Calculated properties

Ba3Sr2CaO6 in Pmm2 / DD-r²SCANH with spin-orbit coupling / theoretical bandgap energy 4.46 eV
Bi4O7 in P21 / r²SCAN+rVV10 / theoretical bandgap energy 1.12 eV [experiment: Bi4O7 (P-1): band gap = 1.89 eV (optical gap quoted from earlier work)]
Ca2Rh2H5 in P4/mmm / r2SCAN / theoretical bandgap energy 0.00 eV
cotunnite-type SrH2 in Pnma / HSE06 / theoretical bandgap energy 4.14 eV
Ta2CSb2 in P-3m1 / r²SCAN+rVV10 / theoretical bandgap energy 0.00 eV
RuP8 in C2/m / HSE06 / theoretical bandgap energy 0.24 eV
RbCd4As3 in P4/mmm / HSE06 / theoretical bandgap energy 0.64 eV
CeHfO4 in P21 / HSE06 / theoretical bandgap energy 3.51 eV